{"compound": "tetragonal cesium silver bismuth bromide", "space_group": "P4/mmm", "system": "ordered, space group P4/mmm, 33% unlike pairs", "method": "PBEsol", "cell volume per atom [Å³ per atom]": 36}
{"compound": "tetragonal AlNiGd₂O₆", "space_group": "P4/mmm", "system": "at a pressure of 4.5 GPa", "method": "PET-OMat-S (machine-learned potential)", "cell volume per atom [Å³ per atom]": 10}
{"compound": "lonsdaleite germanium", "system": "-0.8% (10-10) biaxial strain", "measured": "unstrained Ge (Fd-3m): volume 22.64 Å³/atom (298 K, diffraction)", "method": "Tersoff (force field)", "cell volume per atom [Å³ per atom]": 22}
{"compound": "ReO3-type scandium fluoride", "measured": "volume 16.15 Å³/atom (300 K, diffraction)", "method": "PBEsol", "cell volume per atom [Å³ per atom]": 16}
{"compound": "BaSrTi2O6", "space_group": "P4/mmm", "system": "-2.4% uniaxial strain along [100]", "method": "rigid-ion Morse (force field)", "cell volume per atom [Å³ per atom]": 12}
{"compound": "rhombohedral sodium bismuth fluoride", "space_group": "R-3m", "method": "PET-MAD-S 1.6+D3(BJ) (machine-learned potential)", "cell volume per atom [Å³ per atom]": 15}
{"compound": "trigonal ordered GaTe₀.₂₅Se₀.₅S₀.₂₅", "space_group": "P3m1", "method": "LDA", "cell volume per atom [Å³ per atom]": 24}
{"compound": "tetragonal strontium aluminum tantalate", "space_group": "P4/mmm", "method": "PBE", "cell volume per atom [Å³ per atom]": 12}
{"compound": "YInN2", "space_group": "P21/m", "system": "-1.5% biaxial strain in the (010) plane", "method": "PBEsol", "cell volume per atom [Å³ per atom]": 13}
{"compound": "Bi2AuCuS4", "space_group": "Pm", "method": "MACE-MPA-0 (machine-learned potential)", "cell volume per atom [Å³ per atom]": 23}
{"compound": "triclinic CoFeLa₂O₆", "space_group": "P-1", "system": "+4.5% [100] uniaxial strain", "method": "PBEsol", "cell volume per atom [Å³ per atom]": 11}
{"compound": "Pb2HfSnO6", "space_group": "Fm-3m", "method": "PBE", "cell volume per atom [Å³ per atom]": 14}
{"compound": "Zr2Zn", "space_group": "I4/mmm", "method": "PBE", "remark": "doubtful", "cell volume per atom [Å³ per atom]": 21}
{"compound": "hexagonal TaHfN₂", "space_group": "P-6m2", "method": "PBE", "cell volume per atom [Å³ per atom]": 11}
{"compound": "rhombohedral SnPbSb₂", "space_group": "R3m", "system": "at a pressure of 1 GPa", "method": "PET-MAD-S 1.6+D3(BJ) (machine-learned potential)", "cell volume per atom [Å³ per atom]": 39}
{"compound": "trigonal CuSbPCl", "space_group": "P3m1", "method": "PET-MAD-S 1.6+D3(BJ) (machine-learned potential)", "cell volume per atom [Å³ per atom]": 21}